Crystal & Symmetry & Case & Method & Remark & Bulk modulus B$_0$ [GPa] & experiment \\
\hline
mercury zinc sulfide (HgZnS$_2$) & R3m & - & MACE-MPA-0 (machine-learned potential) & - & 57 & - \\
GeO$_8$SiW$_2$ & Cmmm & - & MACE-MPA-0 (machine-learned potential) & - & 208 & - \\
In$_2$SeTe & R3m & - & PBE+D3(BJ) & - & 25 & - \\
Au3Al & Pm-3m & on the lattice of Au3Mg & PBE & - & 112 & - \\
hcp iron & P6$_3$/mmc & - & PBEsol & - & 324 & Fe (bcc, Im-3m): bulk modulus 160 GPa \\
Sr2TiFeO6 & Fm-3m & - & MACE-MPA-0 (machine-learned potential) & - & 129 & - \\
cubic cesium tin tribromide & Pm$\bar{3}$m & - & PBE & - & 19 & - \\
Bi$_2$OSi$_2$ & I4/mmm & - & PBE & - & 38 & - \\
Ge$_5$N$_8$Sn & Pm & - & PET-MAD-S 1.6 (machine-learned potential) & - & 157 & - \\
YHg & Pm-3m & - & MACE-MPA-0 (machine-learned potential) & - & 63 & - \\
Pd & Fm-3m & - & optB88-vdW & - & 171 & bulk modulus 180.8 GPa (298 K, isothermal) \\
AlAs$_4$Ga$_4$N & R3m & - & GFN1-xTB (tight binding) & - & 64 & - \\
NiSi & F-43m & - & GFN1-xTB (tight binding) & doubtful: the cell is unstable against strain in DFT & 130 & NiSi (Pnma): bulk modulus 165 GPa (powder, 300 K, synchrotron X-ray diffraction in a diamond anvil cell) \\
zirconium tantalum niobium nitride (Zr$_2$TaNbN$_4$) & P$\bar{6}$m2 & - & PBEsol & - & 304 & - \\
TiSi5N8 & I-4 & - & PET-OMat-S+D3(BJ) (machine-learned potential) & - & 236 & - \\
YZn intermetallic & R$\bar{3}$m & - & PET-OMAD-S (machine-learned potential) & - & 50 & YZn (Pm-3m): bulk modulus 62 GPa \\